Computed values

| Crystal | Space group | System | Theory | Remark | Result | experimental value |
|---|---|---|---|---|---|---|
| BiIrSe | P213 | Br on Se's site, in the growth that favours it most | r²SCAN with HSE06 band edges | further charges may be stable | formation energy (charge +1, Fermi level at VBM) 0.61 eV; formation energy (charge 0, Fermi level at VBM) 1.78 eV | - |
| monoclinic Sr2BiScO6 | P21/c | Eu incorporated on the Sr sublattice (Eu_{Sr}), in the growth that favours it most | r²SCAN with HSE06 band edges | - | formation energy (charge +1, Fermi level at VBM) -1.98 eV; formation energy (charge 0, Fermi level at VBM) 0.68 eV; formation energy (charge -1, Fermi level at VBM) 3.96 eV; formation energy (charge -2, Fermi level at VBM) 7.02 eV; formation energy (charge -3, Fermi level at VBM) 10.32 eV | - |
| cubic Co2VGa | Fm-3m | (100) surface, half a layer of Co termination above VGa | DFT (r2SCAN) | - | magnetic moment within the atomic spheres of the uppermost Co atoms 1.37 μ_B | - |
| monoclinic Sr4Bi2O9 | P21/c | Sr antisite on the Bi site (Sr_{Bi}), site 2b at 0.5 0 0 | r²SCAN with HSE06 band edges | further charges may be stable | (−/3−) CTL above the VBM 1.23 eV; (−/3−) CTL below the CBM 1.13 eV | - |
| Pt2Al3 | P-3m1 | neutral Al vacancy, site 1a at 0 0 0, Al-rich | DFT (r2SCAN) | - | energy of formation with atoms fixed at their unrelaxed positions 2.55 eV; variation of the total magnetic moment 0.0 μ_B | - |
| orthorhombic AgAlTeSe | I212121 | N incorporated on the Te sublattice (N_{Te}) | r²SCAN+rVV10 with HSE06 band edges | - | (0/−) CTL above the VBM 0.10 eV; (0/−) CTL below the CBM 1.97 eV | - |
| hexagonal Ba2CuAuSb2 | P-6m2 | (11-24) surface, Ba2CuAuSb2 termination above Ba2CuAuSb2 | r²SCAN+rVV10 | - | surface formation energy 0.72 J/m² | - |
| cubic MgCd3Se4 | P-43m | Cd antisite on the Mg site (Cd_{Mg}), in the growth that favours it most | r²SCAN+rVV10 with HSE06 band edges | - | formation energy (charge +2, Fermi level at VBM) 0.83 eV; formation energy (charge 0, Fermi level at VBM) -0.03 eV | - |
| monoclinic C6H8MnO4 | C2/c | (010) surface, MnH2O2 termination above 2 H | r²SCAN+rVV10 | - | surface formation energy 0.34 J/m² | - |
| SmPdAl | Pnma | (001) surface, ending in Sm over Pd | DFT (r2SCAN) | - | vertical relaxation of surface samarium (negative towards the centre of the slab) -0.01 Å | - |
| cubic Cd8Te7Se | F-43m | Se antisite on the Cd site (Se_{Cd}), site 16e at 0.13 0.13 0.13 | r²SCAN+rVV10 with HSE06 band edges | further charges may be stable | (2+/+) CTL above the VBM 0.09 eV; (2+/+) CTL below the CBM 1.30 eV; (+/0) CTL above the VBM 0.30 eV; (+/0) CTL below the CBM 1.10 eV | - |
| alpha-Y | - | (10-11) surface, Y termination above Y | DFT (r2SCAN) | - | E_vac − EF 3.14 eV | Y (P63/mmc): work function 3.1 eV (photoelectric measurement) |